Computed values

## CuSbTe (Pnma, orthorhombic)
r2SCAN results
shear modulus (Hill average): 22.84 GPa
Young's modulus (Hill average): 59.72 GPa
Poisson's ratio (Hill average): 0.307
longitudinal speed of sound in a polycrystal: 3.672 km/s
transverse speed of sound in a polycrystal: 1.937 km/s
elastic Debye temperature: 211.2 K

## AuPO4 (C2/c, monoclinic)
PBEsol results
shear modulus (Hill average): 16.46 GPa
Young's modulus (Hill average): 41.65 GPa
Poisson's ratio (Hill average): 0.265
longitudinal speed of sound in a polycrystal: 3.034 km/s
transverse speed of sound in a polycrystal: 1.716 km/s
elastic Debye temperature: 233.2 K

## Fe4Co3Ni9 (R-3m, rhombohedral)
PET-OMat-S (machine-learned potential) results
shear modulus (Hill average): 95.22 GPa
Young's modulus (Hill average): 240.8 GPa
elastic constant C11: 329.8 GPa
elastic constant C12: 108.6 GPa
elastic constant C13: 75.65 GPa
elastic constant C33: 354.8 GPa

## Nb2O5 (C2/m, monoclinic)
r2SCAN results
shear modulus (Hill average): 24.84 GPa
Young's modulus (Hill average): 65.90 GPa
Poisson's ratio (Hill average): 0.326
longitudinal speed of sound in a polycrystal: 5.130 km/s
transverse speed of sound in a polycrystal: 2.605 km/s
elastic Debye temperature: 336.6 K
experimental value: Nb2O5 (P2/m): shear modulus 58.5 GPa (polycrystal, 295 K, sonic resonance), Poisson's ratio 0.32 (polycrystal, 295 K, sonic resonance); Nb2O5 (phase not stated): Young's modulus 180 GPa (298 K)

## CdSn4Se5 (I4/m, tetragonal)
PBEsol results
shear modulus (Hill average): 25.42 GPa
Young's modulus (Hill average): 66.12 GPa
elastic constant C11: 113.1 GPa
elastic constant C12: 40.05 GPa
elastic constant C13: 14.79 GPa
elastic constant C33: 131.4 GPa

## SrIrSi (P4/nmm, tetragonal)
MACE-MPA-0 (machine-learned potential) results
remark: doubtful: it relaxed to a cell whose proportions differ from the given one's by over 8%
shear modulus (Hill average): 35.14 GPa
Young's modulus (Hill average): 81.23 GPa
elastic constant C11: 156.6 GPa
elastic constant C12: 41.22 GPa
elastic constant C13: 17.97 GPa
elastic constant C33: 24.46 GPa

## MgZnGeSiAs4 (I-4)
r2SCAN results
shear modulus (Hill average): 36.80 GPa
Young's modulus (Hill average): 93.49 GPa
elastic constant C11: 103.0 GPa
elastic constant C12: 48.72 GPa
elastic constant C13: 52.58 GPa
elastic constant C33: 97.21 GPa

## Cs2AsP2 (C2/m, monoclinic)
PET-OMat-S (machine-learned potential) results
shear modulus (Hill average): 6.94 GPa
Young's modulus (Hill average): 17.36 GPa
highest zone-centre vibration of the computed cell: 450.9 cm⁻¹
Poisson's ratio (Hill average): 0.251
longitudinal speed of sound in a polycrystal: 2.479 km/s
transverse speed of sound in a polycrystal: 1.429 km/s

## ScHf3C2S2 (P3m1)
MACE-MPA-0 (machine-learned potential) results
shear modulus (Hill average): 109.8 GPa
Young's modulus (Hill average): 268.9 GPa
elastic constant C11: 334.2 GPa
elastic constant C12: 100.5 GPa
elastic constant C13: 80.76 GPa
elastic constant C33: 278.4 GPa

## CaNbO4 (P-1, triclinic)
PBEsol results
shear modulus (Hill average): 38.86 GPa
Young's modulus (Hill average): 103.3 GPa
Poisson's ratio (Hill average): 0.329
longitudinal speed of sound in a polycrystal: 6.251 km/s
transverse speed of sound in a polycrystal: 3.157 km/s

## MgPt2Si2 (C2/m, monoclinic)
MACE-MPA-0 (machine-learned potential) results
shear modulus (Hill average): 54.93 GPa
Young's modulus (Hill average): 146.3 GPa
Poisson's ratio (Hill average): 0.332
longitudinal speed of sound in a polycrystal: 4.832 km/s
transverse speed of sound in a polycrystal: 2.423 km/s
elastic Debye temperature: 316.5 K

## Ba6TiO8 (Fm-3m, cubic)
rigid-ion Morse (force field) results
shear modulus (Hill average): 34.38 GPa
Young's modulus (Hill average): 86.58 GPa
elastic constant C11: 121.7 GPa
elastic constant C12: 28.98 GPa
elastic constant C44: 28.12 GPa
highest zone-centre vibration of the computed cell: 573.4 cm⁻¹